Cd2Pb2SeTe3 in Fmm2
functional: DFT-r2SCAN
atomic volume: 39.3 Å3/atom

Ba-Pt-Pd compound Ba3PtPd8 in R-3m, no. 166
functional: DFT-r2SCAN
atomic volume: 20.4 Å3/atom

Na2Zn3Cd5P2As4 in Fmm2, no. 42
functional: DFT-PBEsol
atomic volume: 22.2 Å3/atom

hafnium cobalt nickel silicide (HfCoNiSi2) in Cccm, no. 66, (001)-plane biaxial strain: +2.4%
functional: MACE-MPA-0 (machine-learned potential)
atomic volume: 14.0 Å3/atom

Co-Ni-In compound Co3NiIn12 in Amm2, no. 38, at a pressure of 1.5 GPa
functional: PET-OMAD-S (machine-learned potential)
atomic volume: 19.8 Å3/atom

strontium zinc silicide (Sr3Zn4Si2) in C2/m, no. 12, at a pressure of 1.5 GPa
functional: WC
atomic volume: 22.7 Å3/atom

CrRh6Au in P4/mmm
functional: DFT-PBEsol
atomic volume: 13.6 Å3/atom

full-Heusler YPd2Bi
functional: SevenNet-0 (machine-learned potential)
atomic volume: 21.0 Å3/atom

AgAl3Bi2Se2 in P-4m2
functional: r²SCAN+D4
atomic volume: 27.9 Å3/atom

hafnium tin platinum selenide (HfSn2PtSe8) in P2/m, no. 10
functional: r²SCAN+D3(BJ)
atomic volume: 25.3 Å3/atom

CsRbMgCrH6 in P3m1, no. 156, ↑↓↑↓ spin stacking of (10-10) planes
functional: DFT-PBEsol
atomic volume: 16.3 Å3/atom

He in Im-3m, no. 229, at a pressure of 2 GPa
functional: HSE06+D3
atomic volume: 9.6 Å3/atom

cesium yttrium scandium selenide (Cs2YScSe4) in P-3m1, no. 164
functional: DFT-r2SCAN
atomic volume: 31.0 Å3/atom

Nb2CoIrNi8 in P-4m2, -1.6% uniaxial strain along [100]
functional: DFT-PBEsol
atomic volume: 11.6 Å3/atom

C15 EuRh2, (001)-plane biaxial strain: -3.6%
functional: DFT-PBEsol
atomic volume: 17.1 Å3/atom
expt.: unstrained EuRh2 (Fd-3m): volume 17.73 Å³/atom (diffraction)

Nb-Mo-Ru compound Nb3MoRu2 in P4/mmm, no. 123, (001)-plane biaxial strain: -1%
functional: DFT-PBEsol
atomic volume: 15.6 Å3/atom

Ba2IrRhAs2F2 in P-4m2, no. 115
functional: PET-MAD-S 1.6 (machine-learned potential)
atomic volume: 20.5 Å3/atom

ZnO in P3m1, +3.6% biaxial strain in the (0001) plane
functional: BLYP
atomic volume: 13.1 Å3/atom
expt.: unstrained ZnO (P63mc): volume 11.90 Å³/atom (293 K, diffraction)

SO2 in P21, at 1 GPa
functional: rev-vdW-DF2
atomic volume: 16.2 Å3/atom
expt.: SO2 (Aea2) at ambient pressure: volume 18.45 Å³/atom (143 K, diffraction)

SnS2 in P21/c, -2% biaxial strain in the (100) plane
functional: r²SCAN+D3(BJ)
atomic volume: 26.5 Å3/atom

W-Ru-Ni compound W3Ru2Ni in P4/mmm, no. 123
functional: MS-B86bl
atomic volume: 14.2 Å3/atom

CTe2 in Cmce
functional: r²SCAN+D3(BJ)
remark: doubtful: two programs disagree under rev-vdW-DF2
atomic volume: 34.1 Å3/atom

Nb-Ni compound NbNi7 in P-6m2, no. 187
functional: DFT-PBEsol
atomic volume: 11.1 Å3/atom

Ag2HgSiSTe3 in Cm, no. 8
functional: DFT-HSE06
atomic volume: 29.8 Å3/atom

Pt3SeS3Te2 in P3m1, P3m1 order with 0% unlike pairs
functional: r²SCAN+D3(BJ)
atomic volume: 20.7 Å3/atom

Sr-Ga-Bi compound Sr2Ga2Bi in Cmmm, no. 65
functional: r²SCAN+SOC
atomic volume: 29.5 Å3/atom

Rb2SiH6 in Fm-3m, no. 225
functional: DFT-r2SCAN
atomic volume: 14.8 Å3/atom

hafnium platinum silicide (Hf2Pt3Si4) in P-3m1, no. 164
functional: DFT-PBEsol
atomic volume: 17.7 Å3/atom

palladium platinum cadmium oxide (Pd2PtCd2O8) in C2/m, no. 12
functional: DFT-r2SCAN
atomic volume: 12.6 Å3/atom

Mg-Pd-Al compound MgPd5Al2 in I4/mmm, no. 139
functional: DFT-PBEsol
atomic volume: 14.5 Å3/atom

KAt in P6_3/mmc, no. 194
functional: DFT-PBEsol
atomic volume: 58.2 Å3/atom

Cd2Zn2Hg2S3Se3 in P1, P1 order with 75% unlike pairs
functional: DFT-PBEsol
atomic volume: 24.6 Å3/atom